Computed values

| formula | space group | case | experiment | theory | remark | result |
|---|---|---|---|---|---|---|
| W$_{2}$SSe$_{3}$ | - | nanosheet, +1.6% in-plane uniaxial strain perpendicular to the shortest lattice vector | - | GFN1-xTB (tight binding) | - | hole conductivity effective mass (directional harmonic mean) 0.774 m_e; strain energy 2.550 meV atom⁻¹; in-plane uniaxial stress (+ tensile, − compressive) 1.629 N/m |
| MgBr$_{2}$ | P4$_{2}$/mnm | - | MgBr2 (P-3m1): band gap 8.2 eV | GW (G₀W₀@PBE) | - | calculated band gap 5.3 eV |
| Ti$_{2}$N$_{2}$O | Cmc2$_{1}$ | - | - | GGA-PBE | - | average volume per atom 17 Å^3/atom |
| CdZnS$_{2}$ | P-4m2 | uniaxially strained by -3% along [100] | - | MACE-MPA-0 (machine-learned potential) | - | wavenumber of the lowest-lying optical phonon at the Brillouin zone centre (negative if imaginary) 65.40 1/cm |
| SnPbSi$_{4}$Ge$_{6}$ | C222 | - | - | SevenNet-l3i5 (machine-learned potential) | - | formation energy 0.1 eV/atom |
| FeCoPdIr | Pmmm | - | - | GGA-PBEsol | - | average volume per atom 13 Å^3/atom |
| NbAl$_{2}$ | I4/mmm | at 6 GPa | - | r²SCAN | - | average volume per atom 16 Å^3/atom |
| SrCaVO4 | I4mm | +1.5% shear strain between [110] and [001] | - | DFT-LDA | - | mean nearest-neighbour distance 2.018 Å; minimum first-shell coordination distance d$_{min}$ of Sr 2.340 Å; distance from strontium to the furthest atom in its first coordination sphere 2.631 Å |
| La6AgIn | P-6m2 | - | - | MACE-MPA-0 (machine-learned potential) | - | bulk modulus B 35 GPa |
| SnO$_{2}$ | - | nanosheet | - | GLLB-SC | - | calculated minimum direct band gap 5.849 eV |
| GeScSbSe2Te2 | I-4m2 | - | - | GGA-PBE | - | calculated band gap 0.0 eV |
| TiWNi$_{4}$ | C2/m | biaxially strained by +1% in the (010) plane | - | MACE-MPA-0 (machine-learned potential) | - | average volume per atom 13 Å^3/atom |
| WSSe | Cm | biaxially strained by +0.8% in the (100) plane | - | PBE+D3(BJ) | - | hole conductivity effective mass (directional harmonic mean) 0.705 m_e; strain energy 1.842 meV atom⁻¹; mean in-plane stress (negative in compression) 2.052 GPa |
| Cu$_{3}$PS$_{2}$Se$_{2}$ | C2 | - | - | r²SCAN | - | average volume per atom 19 Å^3/atom |
| NaReO$_{4}$ | I4$_{1}$/a | biaxially strained by +2.4% in the (001) plane | - | GGA-PBEsol | without LO-TO splitting | maximum zone-center phonon frequency (no LO-TO splitting) 961 1/cm |
| Mo$_{2}$Se$_{3}$Te | P3m1 | biaxially strained by -1.6% in the (0001) plane | Mo2Se3Te (alloy, P63/mmc): optical gap 1.42 eV (1 layer, photoluminescence peak) | PBEsol0 | - | calculated band gap 1.7 eV |
| ZrSnSe$_{4}$ | P-4m2 | at 3 GPa | - | DFT-LDA | - | average volume per atom 23 Å^3/atom |
| CaIn$_{2}$Si$_{2}$ | P4mm | biaxially strained by -1% in the (001) plane | - | r²SCAN | - | a-axis lattice constant 4.343 Å; lattice parameter c 7.283 Å; crystallographic density D$_{x}$ 3.940 g/cc; mean nearest-neighbour distance 2.781 Å; minimum first-shell coordination distance d$_{min}$ of Si 2.686 Å; distance from silicon to the furthest atom in its first coordination sphere 3.187 Å |
| TaNbN2 | Imm2 | - | - | MACE-MPA-0 (machine-learned potential) | - | bulk modulus B 407 GPa |
| WNi2Al | Fm-3m | at 16 GPa | - | r²SCAN | - | N(E) within ~0.2 eV of E$_{F}$ 0.561 states/eV per atom |
| MnZn$_{4}$ | Im-3m | uniaxially strained by +1% along [001] | - | GGA-PBEsol | not the ground state | crystallographic density D$_{x}$ 5.841 g/cc; mean nearest-neighbour distance 2.445 Å; minimum first-shell coordination distance d$_{min}$ of Zn 2.445 Å; distance from zinc to the furthest atom in its first coordination sphere 2.445 Å; average transverse strain -0.500 % |
| W$_{3}$MoO$_{12}$ | P4/mmm | - | - | HSE06@PBE | - | calculated band gap 1.8 eV |
| GeSiO4 | Cmmm | +1.6% uniaxial strain along [100], other dimensions held | - | GGA-PBE | - | conduction-band effective mass 0.33 m_e |
| Sc$_{2}$InN$_{3}$ | C2/m | strained +1.8% in shear between [010] and [001] | - | PET-OMat-S (machine-learned potential) | - | strain energy 1.439 meV atom⁻¹; shear stress component 2.088 GPa |